DFT results

HSE06 gives tetragonal Li2InGaS4 (I-4) a calculated width of the largest electronic gap close to E_F of 3.689 eV and a calculated E_LUMO − E_HOMO of 3.689 eV.

HSE06 gives the Ag_Nb defect (site 2 of 2) in niobium trisulphide-I (P-1) (1 of 8 replaced) (remark: doubtful) a calculated width of the largest electronic gap close to E_F of 0.616 eV and a calculated E_LUMO − E_HOMO of 0.616 eV. Measurements on undoped NbS3 (P-1) find a band gap of 1.0 eV (photoconduction edge).

DD-RSH-CAM gives tetragonal BaAgTeF (P4/nmm) a calculated width of the largest electronic gap close to E_F of 2.998 eV and a calculated E_LUMO − E_HOMO of 2.998 eV.

r2SCAN gives rhombohedral TeO3 (tellurium(VI) oxide) (R-3c) (remark: doubtful) a calculated width of the largest electronic gap close to E_F of 1.942 eV and a calculated E_LUMO − E_HOMO of 1.942 eV. Measurements on TeO3 (R-3c) find a band gap of 3.1 eV (reanalysis of a published diffuse reflectance spectrum).

evGW0@r2SCAN predicts that the Ge_Si defect in orthorhombic Cu2ZnSiS4 (CZSiS) (Pmn21) (1 of 4 replaced) has a calculated width of the largest electronic gap close to E_F of 2.055 eV and a calculated E_LUMO − E_HOMO of 2.055 eV. In the lab, undoped Cu2ZnSiS4 (orthorhombic, wurtzite-derived, Pmn21) shows a band gap of 3.04 eV.

r2SCAN0 predicts that the Mn_Ti defect in ramsdellite titania (Pnma) (1 of 16 replaced) has a calculated width of the largest electronic gap close to E_F of 4.638 eV, a calculated E_LUMO − E_HOMO of 4.638 eV, a cell spin magnetic moment of 3 μB and a maximum spin magnetic moment on a single atom of 2.787 μB. In experiments on undoped TiO2 (phase not stated), the band gap is 3.0 eV (bulk).

r2SCAN+D3(BJ) gives As substituting for Te (3-fold site) in AgTe3I (Pmna) (1 in 24) a calculated width of the largest electronic gap close to E_F of 1.050 eV and a calculated E_LUMO − E_HOMO of 0.000 eV.

r2SCAN+SOC predicts that Sr substituting for La in LaBiTe (Pnma) (1 in 8) has a calculated width of the largest electronic gap close to E_F of 0.416 eV and a calculated E_LUMO − E_HOMO of 0.000 eV.